Calculated properties

Formula & Space group & Case & experiment & Method & Remark & Result \\
\hline
Ni5Pd3Si2Ge6 & Pm, no. 6 & - & - & PET-OMat-S (machine-learned potential) & - & mean atomic volume 14.4 Å³ per atom \\
ScGeBi3Te7 & P3m1, no. 156 & - & - & r2SCAN+rVV10 & - & calculated widest gap in the density of states around EF 0.988 eV; calculated gap between the highest occupied and lowest unoccupied levels 0.988 eV \\
LiCa2Mg & Fm-3m, no. 225 & - & - & PBE & - & calculated band gap Eg 0.00 eV \\
lithium selenogallate & R3m, no. 160 & - & LiGaSe2 (Pna21): volume = 22.98 Å³/atom (diffraction) & PBE & - & mean atomic volume 24.2 Å³ per atom \\
PbGe2Si3C6 & P31m, no. 157 & - & - & LAK & doubtful: it includes the strain energy of another functional's geometry & ΔEf 0.34 eV/atom \\
TiV3O8 & Immm, no. 71 & - & - & r2SCAN & - & magnetization M 0.25 μ_B/atom \\
W2GeSi3(0 1 0) surface & Amm2, no. 38 & 11.5 Å film & - & PBE & - & D(E) averaged from about 0.2 eV below to about 0.2 eV above EF 0.564 states/eV per atom \\
BST 50/50 & Fm-3m, no. 225 & - & - & WC & doubtful: it includes the strain energy of another functional's geometry & ΔEf -3.23 eV/atom \\
2H-tantalum(IV) sulfide & P6_3/mmc, no. 194 & 2D sheet, 3 layers & - & r2SCAN & - & D(E) averaged from about 0.2 eV below to about 0.2 eV above EF 0.726 states/eV per atom \\
In2CN & R-3m & - & - & PBE+D3(BJ) & - & D(E) averaged from about 0.4 eV below to about 0.4 eV above EF 0.417 states/eV per atom \\
InBNSb & P3m1, no. 156 & - & - & PBEsol & without LO-TO splitting & top zone-centre optical mode 852 1/cm \\
Co8GeSi7 & R3, no. 146 & - & - & PET-OMat-S (machine-learned potential) & - & stiffness matrix element C44 106.0 GPa \\
PdNiSi4 & R-3m, no. 166 & neutral native Pd interstitial (Pd_i), 24-atom cell & - & r2SCAN & - & D(E) averaged from about 0.4 eV below to about 0.4 eV above EF 0.312 states/eV per atom \\
Ti2CN(1 1 0) surface & P4/mmm, no. 123 & 8.6 Å film & - & r2SCAN & - & calculated band gap Eg 0.00 eV \\
lanthanum lutetium oxide & P3m1, no. 156 & - & LaLuO3 (perovskite, Pnma): static permittivity = 22 (single crystal) & PBE & - & εs 23.6 \\
InGaPAs(11-20) surface & R3m, no. 160 & 8.3 Å film & - & PBE & - & CBM depth below vacuum 3.92 eV \\
L12 Ni3Mn & Pm-3m & (111) surface, 6.1 Å film & - & PBEsol & - & D(E) averaged from about 0.2 eV below to about 0.2 eV above EF 1.290 states/eV per atom; near-EF spin polarization -35.88 %; largest local magnetic moment (spin contribution) 3.417 Bohr magnetons \\
Hf2ZrSTe3Se2 & Cm & - & - & r2SCAN+D3(BJ) & - & mean atomic volume 27.9 Å³ per atom \\
Cu2SnBi(11-20) surface & P-6m2, no. 187 & 4.2 Å film & - & optB88-vdW & - & surface formation energy 0.77 J/m² \\
In3AlGa2N6 & C2/m, no. 12 & - & - & PBEsol & doubtful: it includes the strain energy of another functional's geometry & ΔEf -0.29 eV/atom \\
InAl2P2As(1 0 0) surface & Imm2, no. 44 & 8.0 Å film & - & GLLB-SC & - & calculated lowest direct bandgap 2.700 eV \\
In7P2As5 & R3m, no. 160 & - & - & PET-OMat-S (machine-learned potential) & - & stiffness matrix element C44 23.71 GPa; Poisson's ratio νH in the Hill approximation 0.272; Vickers hardness (empirical model) 4.119 GPa \\
TiRuO4 & Cmmm, no. 65 & - & - & HSE06 & - & largest local magnetic moment (spin contribution) 1.212 Bohr magnetons \\
rock-salt tantalum monocarbide(1 1 0) surface & Fm-3m, no. 225 & 7.9 Å film & TaC (phase not stated): mean surface energy = 1.29 J/m² (1373 K) & LDA & doubtful: it includes the strain energy of another functional's geometry & surface formation energy 3.82 J/m² \\